- BaSrTi2O6 (space group Pmm2): MS2 theoretical E_g^dir 2.588 eV [experiment: BaSrTi2O6 (alloy, Pm-3m): smallest direct gap = 3.96 eV (film, optical transmittance)]
- tetragonal Ba2AlTaO6 (barium aluminum tantalum oxide) (space group P4/mmm, no. 123), (100) biaxial strain, ε = -1%: vdW-DF-C09 electron band mass 0.40 m_0
- WMo3Se3Te5 (space group P3m1): rev-vdW-DF2 average volume per atom 23 A^3/atom
- trigonal Cd3Hg3SSe5 (space group P3m1, no. 156): SevenNet-l3i5+D3(BJ) (machine-learned potential) bulk modulus B_0 50 GPa
- trigonal Li2RhScO4 (lithium rhodium scandium oxide) (space group P-3m1, no. 164): PBEsol electron band mass 1.01 m_0
- beta-BiI, (100) biaxial strain, ε = +3.6%: r²SCAN+D3(BJ) a-axis lattice constant 14.36 angstrom, cell length b 4.535 angstrom, c 11.00 angstrom, calculated density 6.555 g cm⁻³, average nearest-neighbor distance 3.098 angstrom, min. Bi–1NN distance 3.055 angstrom [experiment: BiI (C2/m): a = 14.213, b = 4.423, c = 19.939 Å (single crystal, 295 K, single-crystal X-ray diffraction, on the paper's own axes)]
- tetragonal ZnIn2Se4 (zinc indium selenide) (space group I-4, no. 82): PBE theoretical E_g^dir 1.055 eV [experiment: smallest direct gap = 1.82 eV (thiogallate, 300 K, optical)]
- orthorhombic AlVO2Se2 (space group Cmmm, no. 65): PET-OMat-S (machine-learned potential) average volume per atom 15 A^3/atom
- orthorhombic Pb5MgS4Se2 (space group Amm2, no. 38): rev-vdW-DF2 calculated density 7.156 g cm⁻³, average nearest-neighbor distance 2.721 angstrom, a-axis lattice constant 4.310 angstrom, cell length b 4.119 angstrom, c 35.20 angstrom, average distance from the Mg site to its first coordination shell 2.404 angstrom
- orthorhombic NaCdSb (sodium cadmium antimonide) (space group Pnma, no. 62), (100) biaxial strain, ε = +2.4%: r2SCAN distance from cadmium to the furthest atom in its first coordination sphere 2.964 angstrom, out-of-plane strain ε_⊥ for the (100) orientation -1.514 %
- rhombohedral TaZrSi2 (tantalum zirconium silicide) (space group R-3m, no. 166), (0001) biaxial strain, ε = +1%: PBEsol average volume per atom 18 A^3/atom
- ZnCdTe2 (space group R3m), +2.25% biaxial strain in the (0001) plane: PBE out-of-plane strain ε_⊥ for the (0001) orientation -1.438 %